DFT (LDA) run on hexagonal CoNi₃ (P6̄m2), +1% (0001) biaxial strain (remark: doubtful: the average over energy may be far from the value at the Fermi level itself, and can even change the other way) finished: density of states within about 0.2 eV of the Fermi level = 1.387 states/eV per atom
r²SCAN+D3(BJ) run on CdI2-type HfS₂, uniaxial ε_[0001] = +2%, ε⊥ = 0 finished: calculated band gap = 1.45 eV [experiment: unstrained HfS2 (1T, CdI2-type, P-3m1): band gap 1.99 eV (300 K, optical absorption)]
DFT-PBEsol run on monoclinic Sr₂ZrIrO₆ (C2/m), pressurized to 4 GPa finished: volume = 12.6 Å³ per atom
AM05 run on trigonal TaNb₂CN₂ (P3̄m1) (remark: doubtful: it includes the strain energy of another functional's geometry) finished: formation energy = -1.06 eV per atom